DFT results

| Compound | Space group | Case | measured | Theory | Calculated bandgap energy [eV] |
|---|---|---|---|---|---|
| (100)-oriented BaMgSnAs2 surface | Cmc21, orthorhombic | t_film = 9.1 Å | - | DFT-HSE06 | 0.79 |
| NaAlP2Se6 | C2, monoclinic | - | - | rVV10 | 1.58 |
| Ti5WZn2 | I4/mmm | - | - | BLYP | 0.00 |
| ScMo2In4 | I4/mmm, tetragonal | - | - | HISS | 0.00 |
| Ta2W | - | (110) slab, ~9 Å slab cut parallel to {611} of the cubic parent structure, with Mn occupying the outermost W sites | - | DFT-HSE06 | 0.00 |
| (100)-oriented ScPd4Au surface | Cmmm, orthorhombic | t_film = 8.0 Å | - | MVS | 0.00 |
| PtS2Cl2 | C2/m, monoclinic | isolated sheet, 1-layer-thick film | - | GW (G0W0 from r2SCAN) | 2.13 |
| AuCu2Zn | I-4m2, tetragonal | - | - | DFT-PBEsol | 0.00 |
| InAlPSb | P3m1 | (11-20) surface, 8.5 Å film | - | vdW-DF2 | 1.28 |
| (11-20)-oriented CdAl4As4Se surface | R3m, rhombohedral | t_film = 6.1 Å | - | DFT-HSE06 | 1.14 |
| AlB3N2P2 | Cm, monoclinic | isolated sheet, 1-layer-thick film | - | HSE12 | 3.03 |
| Sc2Mo2BC2 | P1, triclinic | - | - | OFR2 | 0.00 |
| Ca2ZnNSb | P21/m, monoclinic | - | - | DFT-r2SCAN | 0.51 |
| SrCaAg2As2 | P-3m1 | (11-20) surface, 8.9 Å film | - | HISS | 0.85 |
| gamma-TaNO | - | - | optical gap = 2.15 eV (roughly, at an unstated temperature) | HSE06@PBE | 3.55 |
| TaSiGe | P3112 | - | TaSiGe (phase not stated): band gap = 0 eV (metallic, no gap) | DFT-r2SCAN | 0.00 |